orthorhombic hafnium iridium silicide (HfIrSi2) (space group Pmma) by SevenNet-l3i5 (machine-learned potential) (remark: doubtful: it relaxed to a cell whose proportions differ from the given one's by over 8%) -> enthalpy of formation -0.56 eV/atom
monoclinic zinc vanadium oxide (ZnV2O6) (space group C2) by GGA-PBEsol -> volume 13.2 Å3/atom; vs expt.: volume 11.07 Å³/atom (diffraction)
cubic Hf4C3N (space group Pm-3m) by GGA-PBEsol -> enthalpy of formation -1.28 eV/atom
hexagonal ordered Na0.5Li0.5Te (space group P63/mmc), +0.75% biaxial strain in the (0001) plane by PBEsol+D3(BJ) (remark: doubtful) -> near-Fermi-level density of states (DOS, window half-width ≈ 0.2 eV) 0.055 states/eV per atom
trigonal MoReS2Te2 (space group P3m1), +1.6% uniaxial strain along [0001], other dimensions held by vdW-DF2 -> near-Fermi-level density of states (DOS, window half-width ≈ 0.2 eV) 0.455 states/eV per atom
thortveitite-type In2Ge2O7, -1.5% uniaxial strain along [001], other dimensions held by GGA-PBEsol -> total energy per atom referenced to zero strain 2.188 meV atom⁻¹, uniaxial normal stress (compression negative) -3.152 GPa
C15 ZrV2, +2.4% biaxial strain in the (001) plane by r²SCAN -> calculated band gap 0.00 eV; vs expt.: unstrained ZrV2 (Fd-3m): band gap 0 eV (a metal, no gap)
PbBrI, sheet by HSEsol (remark: doubtful) -> valence band maximum below the vacuum level 7.17 eV
zinc selenide (ZnSe), +3% biaxial strain in the (001) plane, other dimensions held by GGA-PBEsol -> avg. NN distance rNN 2.487 Å, shortest Zn nearest-neighbour distance 2.487 Å, distance from zinc to the furthest atom in its first coordination sphere 2.487 Å
CuIn2GeO6 (space group P-6m2), +1.2% biaxial strain in the (0001) plane by CHGNet 0.3.0 (machine-learned potential) -> total energy per atom referenced to zero strain 1.953 meV atom⁻¹, direction-averaged in-plane stress σip (positive for tension) 2.095 GPa
orthorhombic Hg3SnSe2Te2 (space group Pmmm) by r²SCAN -> volume 26.8 Å3/atom
hexagonal tungsten rhenium sulfide (WReS4) (space group P-6m2) by DFT-LDA -> net magnetization 0.02 μB/atom
Gd2Cr3Co14 (space group R-3m) by PBE+U -> enthalpy of formation -0.01 eV/atom
trigonal W3VS5Se3 (space group P3m1) by rev-vdW-DF2 -> net magnetization 0.06 μB/atom
Fe3Co3Si2 (space group R3m), -4.5% biaxial strain in the (0001) plane, other dimensions held by WC -> net magnetization 1.22 μB/atom; vs expt.: unstrained Fe1.5Co1.5Si (alloy, Fm-3m): saturation moment per atom 1.405 μB (1.8 K, SQUID magnetometry)
trigonal Ti3Mo3C4Si2 (space group P3m1) by PW91 -> near-Fermi-level density of states (DOS, window half-width ≈ 0.4 eV) 0.495 states/eV per atom